Computed values

PBEsol gives ordered Ba0.5Ca0.5HgGe (P-3m1, no. 164) (superlattice with 1/1 periodicity) an E_form of -0.56 eV per atom.

MS-B86bl gives TaSeS (R3m, no. 160) (superlattice with 1/1 periodicity) a DOS within ~0.4 eV of EF of 0.475 states/eV per atom.

rSCAN predicts that LaSc3As2P2 (Cmmm, no. 65) (superlattice with 1/1 periodicity) has a DOS within ~0.4 eV of EF of 0.117 states/eV per atom.

LDA predicts that Hf2Ti2Fe3Ir (P4mm, no. 99) (superlattice with 2/2 periodicity) (remark: doubtful) has a Debye temperature from elastic constants of 335.9 K.

OFR2 predicts that ordered Sr0.5Ca0.5Mg2InO (P4/mmm, no. 123) (superlattice with 2/2 periodicity) has a DOS within ~0.4 eV of EF of 0.329 states/eV per atom.

r2SCAN+SOC predicts that VPdIr4 (C2/m, no. 12) (remark: doubtful: it includes the strain energy of another functional's geometry) has an E_form of -0.17 eV per atom.

MS2 predicts that NaPoSe2 (I4_1/amd, no. 141) has a DOS within ~0.4 eV of EF of 0.211 states/eV per atom.

HLE17 predicts that MgZrCo4 (F-43m, no. 216) has a calculated band gap Eg of 0.00 eV.

optB88-vdW gives Ir2Pb3 (P-3m1) an E_form of 0.49 eV per atom.

MEAM (force field) gives Mn (Im-3m) an average volume per atom of 12.5 Å3/atom. Measurements on Mn (I-43m) find a volume of 12.21 Å³/atom (298 K, diffraction).

PBEsol predicts that In8BiSb (P-3m1, no. 164) (superlattice with 1/1 periodicity) has an E_form of 0.03 eV per atom.

PBEsol predicts that CoGaGe (Pnma, no. 62) has an E_form of -0.24 eV per atom.